Simulation summary

According to HSE, RbLi2Sb (Pmmn) has a theoretical direct gap E_g^dir of 1.41 eV and a theoretical fundamental gap including spin–orbit effects of 1.35 eV.
According to r²SCAN, Mg3WN4 (I4/mmm, No. 139) has a density ρ of 6.56 g/cm3, a signed distance to the hull of all other phases (positive above) of 188 meV atom⁻¹, a cohesion energy of 4.92 eV atom⁻¹ and a density of states at the Fermi energy of 0.10 per eV per atom.
According to r²SCAN+U+rVV10, NaCuZn2F7 (C2/c) has a density ρ of 4.49 g/cm3.
According to r²SCAN+rVV10, the MgSiAsP(22-3) surface (Cc, No. 9) has a surface energy γ of 0.96 J m-2.
According to DD-r²SCANH with spin-orbit coupling, TeBr (C2/m, No. 12) has an offset of the lowest direct gap above the band gap computed with DD-r²SCANH of 0.15 eV.
At the HSE level, AsS2 (P21, No. 4) shows a theoretical band-gap energy of 2.06 eV.
At the HSE level, CaH4P2O8 (P-1, No. 2) shows a theoretical direct gap E_g^dir of 7.84 eV.
According to r²SCAN, SrPd5 (P6/mmm, No. 191) has a modulus of rigidity (G) of 50 GPa and an elastic modulus of 131 GPa.
At the r²SCAN level, Rh2Cd5 (Pbam, No. 55) shows an enthalpy of formation of -0.20 eV atom⁻¹.
According to r²SCAN+rVV10, β-InSe (P63/mmc) has a net spin moment of 0.00 μ_B/atom.
According to HSE06+D3, chalcopyrite ZnGeSb2 has an enthalpy of formation of 0.01 eV atom⁻¹.
According to r²SCAN+U+rVV10, TiGeO3 (R-3, No. 148) has an enthalpy of formation of -2.45 eV atom⁻¹.
According to r²SCAN+rVV10, the Li2CuSb(111) surface (F-43m, No. 216) (remark: may be polar) has a surface energy γ of 0.74 J m-2.
At the HSE level, Pr5Ru2O12 (C2/m, No. 12) (remark: 4f levels left out) shows a theoretical direct gap E_g^dir of 1.99 eV and a theoretical fundamental gap including spin–orbit effects of 1.97 eV.
According to the RPA on the volume (on PBEsol's orbitals), Na6Be8O11 (P-1, No. 2) has an equilibrium volume V_0 within the random phase approximation (RPA) of 10.40 Å3/atom. Experimentally, it has a volume of 10.64 Å³/atom (diffraction).
According to r²SCAN, the gamma-TiAl(100) surface (P4/mmm, No. 123) has a surface energy γ of 2.08 J m-2.
At the r²SCAN level, the Li2SrSiTe4(110) surface (I-42m, No. 121) shows a surface energy γ of 0.33 J m-2.
At the AFQMC on cohesion (against r²SCAN) level, Sr2O(CN2) (R-3m, No. 166) shows an AFQMC correction to the cohesive energy of -0.09 eV atom⁻¹.
At the r²SCAN+U level, KYMnWO6 (P21, No. 4) shows a volume of 12.6 Å3/atom.
At the r²SCAN level, CsCl-type DyMg shows a density ρ of 5.70 g/cm3 and a density of states at the Fermi energy of 1.28 per eV per atom.
At the r²SCAN level, Na5Ni9O16 (P2/m, No. 10) shows a bulk elastic modulus of 138 GPa.
At the r²SCAN level, CaAl2S4 (Fddd) shows a density ρ of 2.41 g/cm3, a signed distance to the hull of all other phases (positive above) of -47 meV atom⁻¹ and a cohesion energy of 4.65 eV atom⁻¹.
According to r²SCAN+rVV10, the SrFeC(001) surface (P4/nmm, No. 129) has a work function φ of 3.30 eV.
According to r²SCAN, Fe2Ni5Al (P4/mmm, No. 123) has a net spin moment of 1.02 μ_B/atom.